Calculated properties

Compound  Symmetry  System  Theory  Remark  Result  measured
ScInSe₂  P3̄m1, No. 164  -  r²SCAN  -  bulk modulus 44 GPa  -
Fe₄PtPdNi₂  Cmmm, No. 65  -  LDA  without LO-TO splitting  highest zone-center phonon 277 cm⁻¹  -
ScSb₃Se₄Te₂  Cm, No. 8  -  rev-vdW-DF2  doubtful  hole mass (harmonic mean over directions) 0.342 m_e  -
ordered Sn₀.₁₈₇₅Ge₀.₇₅Si₀.₀₆₂₅  R3m, No. 160  (0001) in-plane biaxial strain of +0.8%  r²SCAN  -  lattice constant a 4.168 Å; lattice constant c 80.50 Å; density 5.165 g/cm³; mean distance to the nearest neighbour 2.495 Å; shortest distance from Si to its first shell of neighbours 2.401 Å; longest distance from Si to its first shell of neighbours 2.571 Å  -
SrBiFeNbO₆  R3, No. 146  (0001) in-plane biaxial strain of -2.25%, no out-of-plane cell relaxation  r²SCAN  -  mean distance to the nearest neighbour 2.050 Å; shortest distance from O to its first shell of neighbours 1.907 Å; longest distance from O to its first shell of neighbours 2.127 Å  -
Ti4IrNiAl6  Imm2  -  MACE-MPA-0 (machine-learned potential)  -  shear modulus (Hill average) 67.97 GPa; Young's modulus (Hill average) 175.7 GPa; Poisson's ratio (Hill average) 0.292; longitudinal speed of sound in a polycrystal 6.458 km/s; transverse speed of sound in a polycrystal 3.499 km/s; elastic Debye temperature 470.7 K  -
Ga₂InAs₂Sb  P3m1, No. 156  -  HSE  -  computed band gap 0.0 eV  -
ScSi2  Cmcm  -  PET-MAD-S 1.6 (machine-learned potential)  -  volume 17 Å³ per atom  ScSi2 (P6/mmm): volume 15.02 Å³/atom (diffraction)
C₆H₁₆ClN  P31c, No. 159  at a pressure of 1.5 GPa  HSE06+D3(BJ)  -  computed smallest direct gap 7.803 eV  -
ordered In₀.₂₅Ga₀.₇₅Sb₀.₅As₀.₅  R3m, No. 160  at a pressure of 8 GPa  r²SCAN  -  shear modulus (Hill average) 36.49 GPa; Young's modulus (Hill average) 96.80 GPa; elastic constant C11 149.2 GPa; elastic constant C12 66.34 GPa; elastic constant C13 60.29 GPa; elastic constant C33 163.5 GPa  -
ThS  Fm3̄m, No. 225  -  LDA  doubtful  mean Fermi velocity 5.528 10⁵ m/s  -
C₄H₁₀N₁₂O₈  C2/c, No. 15  at a pressure of 3 GPa  r2SCAN+D3(BJ)  -  computed smallest direct gap 3.524 eV  -